First-principles data

Calculations on GeCSi<sub>6</sub> [Cm] with PBEsol yield a density of states within about 0.4 eV of the Fermi level of 0.088 states/eV per atom and an energy of mixing from GeSi3 and CSi3 in the C2/m structure of -0.023 meV/atom. Calculations on As<sub>2</sub>Se<sub>3</sub> (arsenic triselenide) [C2/m] with MACE-MPA-0+D3(BJ) (machine-learned potential) yield an energy of formation of -0.13 eV/atom. When As2Se3 (P21/c) is measured, the formation enthalpy is -86.11 kJ/mol (powder, 298.15 K, fluorine combustion calorimetry). With PBEsol, we obtain for Mg<sub>3</sub>InPt<sub>4</sub>Zn<sub>4</sub> [Pmm2] an energy of formation of -0.58 eV/atom. With r2SCAN+rVV10, we obtain for BiSeI (bismuth selenoiodide) [Pnma] a computed widest gap near the Fermi level of 1.765 eV and a computed gap between filled and empty levels of 1.765 eV. Measurements on it find an optical gap of 1.32 eV (light polarised E perpendicular to c).